Computed values

Formula	Space group	System	experiment	Method	Remark	Result
ordered In$_{0.6}$Ga$_{0.4}$P$_{0.6}$Sb$_{0.4}$	Cm	-	-	PBE	-	calculated energy separation between the highest filled and lowest empty states 0.105 eV
ordered Zn$_{0.25}$Cd$_{0.75}$O	Pm$\bar{3}$m	-	-	PBEsol	-	Debye temperature from elastic wave velocities 369.1 K
InGaAlP$_{3}$ (11$\bar{2}$0) surface	P3m1	5.9 Å film	-	HSE06@PBE	-	calculated smallest direct gap 1.390 eV
ordered Mg$_{0.25}$Zn$_{0.75}$S	P3m1	neutral Mg vacancy, 32-atom cell	-	PBEsol	doubtful: the moment doesn't fit the electron count, so bands are partly filled on this k-mesh	total magnetic moment per cell 0.650 Bohr magnetons; highest spin moment of any atom 0.090 Bohr magnetons
BiSbI6	R3	sheet, 2 layers	-	HSE06@PBE	-	calculated smallest direct gap 2.868 eV
Al$_{4}$As$_{3}$F$_{3}$ (010) surface	Cm	7.9 Å film	-	LDA	doubtful: it includes the strain energy of another functional's geometry	surface energy 0.72 J m-2
ordered Hf$_{0.5}$Zr$_{0.5}$Se$_{1.5}$Te$_{0.5}$	P3m1	S incorporated on the Te sublattice, 1 in 4	-	rev-vdW-DF2	-	density of states N(E) averaged over approximately E$_{F}$ ± 0.4 eV 0.176 states/eV per atom
AlSb	-	-	volume = 28.86 Å³/atom (diffraction)	PBE	-	atomic volume 30.3 A^3/atom
Ag3In	P-3m1	(10-10) surface, 5.2 Å film	-	PBEsol	doubtful	density of states N(E) averaged over approximately E$_{F}$ ± 0.2 eV 0.348 states/eV per atom
ScSb$_{3}$Te$_{6}$	-	isolated sheet	-	PBE	-	calculated electronic band gap 0.76 eV
CaCrO$_{4}$ (110) surface	I4$_{1}$/amd	13.0 Å film	-	PBE	doubtful	E$_{vac}$ − E$_{CBM}$ 5.29 eV
In$_{6}$PAs$_{5}$	Cm	neutral In vacancy (site 3 of 6), 36-atom cell, from the pure elements	-	PET-MAD-S 1.6 (machine-learned potential)	-	formation enthalpy 3.92 eV
LaAgSb$_{2}$ (100) surface	P4/nmm	8.8 Å film	-	r2SCAN	doubtful	density of states N(E) averaged over approximately E$_{F}$ ± 0.2 eV 0.277 states/eV per atom
Cr	Im-3m	neutral H interstitial, 32-atom cell	-	r2SCAN	-	density of states N(E) averaged over approximately E$_{F}$ ± 0.4 eV 0.709 states/eV per atom
Sn2CGe	P3m1	(11-20) surface, 7.9 Å film	-	PBE	-	mean nearest-neighbour distance 2.294 Å; distance between the top and bottom atomic planes of the slab 7.483 Å; shortest interatomic contact 2.111 Å
PtSb$_{2}$ (10$\bar{1}$0) surface	P$\bar{3}$m1	6.9 Å film	-	PBE+D3(BJ)-ATM+SOC	doubtful: it includes the strain energy of another functional's geometry	surface energy 0.97 J m-2